DFT results

## Si2GeSn (R3m), (11-20) facet, 8.2 Å thick hydrogen-passivated film
PBE results
calculated minimum vertical band gap: 1.127 eV

## YIn2N3 (Immm)
r2SCAN results
calculated minimum vertical band gap: 0.945 eV

## HP3-silicon(IV) sulfide, (1 1 0) facet, 17.1 Å thick film
LDA results
calculated minimum vertical band gap: 2.329 eV

## Pb4SnSe5 (I4/mmm)
PBEsol results
remark: doubtful: the gap is so narrow that the bands may be crossed or inverted
calculated minimum vertical band gap: 0.056 eV

## hafnium nitride bromide (Pmmn)
HSE06@PBE results
calculated minimum vertical band gap: 3.330 eV

## wurtzite zinc monosulfide (P6_3mc), (10-10) facet, 16.7 Å thick film
PBE0@PBE results
calculated minimum vertical band gap: 4.029 eV
lab value: bulk ZnS (2H, P63mc): band gap = 3.91 eV (2 K, gap at Gamma)

## chalcopyrite silver selenogallate, (1 1 0) facet, 4.3 Å thick film
PBEsol results
calculated minimum vertical band gap: 2.412 eV
lab value: bulk AgGaSe2 (I-42d): band gap = 1.83 eV

## InGaSSe (Cm), sheet, 1 layer
HSE06@PBE results
calculated minimum vertical band gap: 2.663 eV

## trigonal Te (P3121), (0001) surface, 5.9 Å film
HSE06+D3(BJ) results
calculated minimum vertical band gap: 1.454 eV
lab value: bulk Te (hexagonal, P3121): band gap = 0.33 eV

## Ge2Sc2SeTe4 (Cm)
HSE06 results
calculated minimum vertical band gap: 1.425 eV

## diphosphorus triselenide (P2_1/c), isolated sheet, 3 ML
HSE06 results
calculated minimum vertical band gap: 2.517 eV

## InP, (110) film, about 10 Å thick, with N for the outermost P
HSE06@PBE results
calculated minimum vertical band gap: 0.224 eV

## SiSn (P6_3/mmc), (0001) facet, 6.9 Å thick hydrogen-passivated film
TPSS results
calculated minimum vertical band gap: 0.814 eV

## MgZn3O4 (Cm), (0 1 0) facet, 4.9 Å thick film
r2SCAN results
calculated minimum vertical band gap: 2.333 eV
lab value: MgZn3O4 (alloy, P63mc): band gap = 3.83 eV (film, optical absorption)

## Mg3H2Cl4 (I4/mmm), (1 0 0) facet, 3.6 Å thick film
HSE06@PBE results
calculated minimum vertical band gap: 5.438 eV

## AlBNP (P3m1)
HSE06@PBE results
calculated minimum vertical band gap: 2.128 eV

## MoSSe (Imm2), sheet, 1 layer
optB88-vdW results
calculated minimum vertical band gap: 1.609 eV

## InGaAlSb3 (Imm2), (1 0 0) facet, 8.9 Å thick film
HSE06 results
calculated minimum vertical band gap: 1.254 eV

## Ga2AlAs3 (Imm2)
LDA results
calculated minimum vertical band gap: 0.788 eV

## cerussite (PbCO3) (Pnma), (010) surface, 5.2 Å film
HSE06@PBE results
calculated minimum vertical band gap: 5.472 eV
lab value: bulk PbCO3 (Pnma): band gap = 4.4 eV

## alpha-copper indium selenide, (1 1 0) facet, 8.2 Å thick film
HSE06 results
calculated minimum vertical band gap: 1.586 eV
lab value: bulk CuInSe2 (chalcopyrite, I-42d): band gap = 1.02 eV

## Zn5S4Se (Imm2), (1 0 0) facet, 5.7 Å thick film
PBE0@PBE results
calculated minimum vertical band gap: 4.205 eV

## M-yttrium orthotantalate, (0 1 0) facet, 5.5 Å thick film
revTPSS results
calculated minimum vertical band gap: 4.275 eV
lab value: bulk YTaO4 (C2/c): optical gap = 5.0 eV (single crystal, absorption edge from Tauc plots of polarized transmittance)

## YSc2In2N5 (C2/m)
HSEsol results
calculated minimum vertical band gap: 2.551 eV